First-principles data

At the r2SCAN level, monoclinic NbFe2Ni8 (C2/m) shows an elastic constant (C46) of 1.4 GPa.
Experimentally, C2H8NO6P (P21/c) has a volume of 8.77 Å³/atom (diffraction). According to r2SCAN+rVV10, monoclinic C2H8NO6P (P21/c) has a volume of 9.0 Å³/atom.